Simulation summary

At the DFT-r2SCAN level, magnesium hafnate in R32 (remark: doubtful: it includes the strain energy of another functional's geometry) shows a formation energy of -3.5 eV/atom.
According to EAM (force field), W5Mo2 in Fmmm (remark: without LO-TO splitting) has a highest Γ-point phonon frequency of 268 cm-1.
Experiment gives unstrained MgGeO3 (Pbca) an optical gap of 5.68 eV (polycrystal, 295 K, diffuse reflectance). According to PW91, clinopyroxene MgGeO3 in C2/c (on the lattice of MgSiO3) has a calculated smallest direct gap of 3.557 eV.
At the PBE0@PBE level, BaSrHf2O6 in P4/mmm (+1.6% biaxial strain in the (110) plane) shows a calculated smallest direct gap of 6.290 eV.
In the lab, Li6Hf2O7 (C2/c) shows a = 10.416, b = 5.968, c = 10.159 Å (powder X-ray diffraction, on the paper's own axes). According to DFT-PBE, Li6Hf2O7 in C2/c (+1.5% biaxial strain in the (001) plane) has a cell length a of 10.58 angstrom, a lattice parameter b of 6.069 angstrom, a lattice parameter c of 10.11 angstrom, a density of 5.312 g/cm3, a mean distance to the closest neighbouring atom of 2.025 angstrom and a d_min(Li–first shell) of 1.964 angstrom.
At the PBEsol+U level, Zr3HfO8 in P-43m shows a calculated smallest direct gap of 4.184 eV.
At the CHGNet 0.3.0 (machine-learned potential) level, LuIn3 in Pm-3m (-3.6% biaxial strain in the (001) plane) shows a total energy per atom referenced to zero strain of 5.021 meV per atom and a mean in-plane stress (negative in compression) of -1.054 GPa.
At the rev-vdW-DF2 level, Mo2SSe2Te in P3m1 (+1% biaxial strain in the (0001) plane) shows a cell length a of 3.357 angstrom, a lattice parameter c of 13.01 angstrom, a density of 6.663 g/cm3, a mean distance to the closest neighbouring atom of 2.542 angstrom, a d_min(S–first shell) of 2.447 angstrom and a maximum distance from S to its first-shell neighbors of 2.447 angstrom.
According to DFT-PBE, lithium hydrogen sulfide in Pmc21 (-3% uniaxial strain along [010], other dimensions held) has a calculated band gap of 3.5 eV.
According to Tersoff (force field), zinc(II) oxide in F-43m (+5.4% shear strain between [001] and [110]) has a total energy per atom referenced to zero strain of 6.038 meV per atom and a shear component of the stress tensor of 2.970 GPa.
According to DFT-r2SCAN, a nanosheet of La2GeBr2 (+1.6% biaxial strain in its plane) has a total energy per atom referenced to zero strain of 3.982 meV per atom and a mean normal membrane stress (tension positive) of 1.208 N/m.
According to Stillinger-Weber (force field), Cd4Zn2SeS5 in P3m1 has a lowest zone-center optical phonon frequency (negative if imaginary) of 41.03 cm-1.
At the DFT-PBE level, O3-sodium cobalt oxide in R-3m (at 10 GPa) shows a lowest zone-center optical phonon frequency (negative if imaginary) of 223.5 cm-1.
At the PET-MAD-S 1.6 (machine-learned potential) level, Hf5CN4 in R-3m (-0.8% biaxial strain in the (0001) plane) shows a total energy per atom referenced to zero strain of 1.855 meV per atom and a mean in-plane stress (negative in compression) of -3.183 GPa.
According to DFT-PBE, HfCo4As2 in Pmn21 has a cell volume per atom of 13 Å³/atom.
At the DFT-PBE level, Y3Sc2InN6 in P3m1 shows an electron effective mass of 0.32 m₀.